- W3Si2O13 [R-3]: r2SCAN volume 14.4 Å³ per atom
- Si2(CN2)N2 [Aea2]: r2SCAN+rVV10 volume 13.1 Å³ per atom
- KP3 [P1]: r2SCAN volume 29.0 Å³ per atom
- WBeSiC2 [P3m1]: r2SCAN volume 10.1 Å³ per atom
- LiTaIr2 [Fm-3m]: r2SCAN volume 14.3 Å³ per atom
- Pd4Ag3Zn [P4/mmm]: r2SCAN volume 15.5 Å³ per atom
- NbNCl [Pmmn]: r2SCAN volume 18.5 Å³ per atom
- KMgHF2 [P63/mmc]: r2SCAN+rVV10 volume 13.0 Å³ per atom
- Cs3Rb6Tl3Re12Te29Se [R3]: r2SCAN+rVV10 volume 36.0 Å³ per atom
- Ac4As3 [Pm-3m]: r2SCAN+rVV10 volume 36.3 Å³ per atom
- Hg2CdZnS4 [Pmn21]: r2SCAN+rVV10 volume 23.7 Å³ per atom
- Mo2Tc5Ge2 [Cmcm]: r2SCAN volume 14.4 Å³ per atom
- TlAgZn2As2S6 [I222]: r2SCAN volume 23.0 Å³ per atom
- antiferroelectric orthorhombic NaNbO3 [Pbcm]: r2SCAN volume 11.9 Å³ per atom [experiment: volume = 11.88 Å³/atom (diffraction)]
- K5CuO2(O2) [Cccm]: r2SCAN+U volume 19.9 Å³ per atom
- Pd6AuSb [Fm-3m]: r2SCAN volume 15.8 Å³ per atom
- WN2 [P63/mmc]: r2SCAN volume 9.5 Å³ per atom [experiment: WN2 (R-3m): volume = 13.18 Å³/atom (diffraction)]
- MgNi4P3 [P4/mmm]: r2SCAN volume 12.6 Å³ per atom
- MoO2 [P63/mmc]: r2SCAN+rVV10 volume 11.2 Å³ per atom [experiment: MoO2 (P21/c): volume = 10.83 Å³/atom (diffraction)]
- LuB3O6 [R3c]: r2SCAN volume 10.9 Å³ per atom
- LaZn13 [Fm-3c]: r2SCAN volume 15.6 Å³ per atom
- NF3 [P213]: r2SCAN+rVV10 volume 14.5 Å³ per atom
- fluorite-type PtAl2 [Fm-3m]: r2SCAN volume 17.1 Å³ per atom [experiment: volume = 17.20 Å³/atom (diffraction)]
- SrTi2SnO6 [I4mm]: r2SCAN volume 12.8 Å³ per atom
- Ac4IrCSeI [P3m1]: r2SCAN volume 31.7 Å³ per atom
- BeWO4 [I-4]: r2SCAN+rVV10 volume 18.0 Å³ per atom
- NaPb2Zn2V3O12 [I41/acd]: r2SCAN+U volume 12.9 Å³ per atom
- Ca6CuSn2N [Fm-3m]: r2SCAN volume 26.5 Å³ per atom
- HgCd3InTe5I [R3c]: HSE06 volume 36.7 Å³ per atom
- Cr3Si4 [I4/mmm]: r2SCAN volume 11.6 Å³ per atom
- Y9Sn4Se10 [Cmmm]: r2SCAN volume 26.0 Å³ per atom
- NiPd3O6 [R3]: r2SCAN+U volume 10.9 Å³ per atom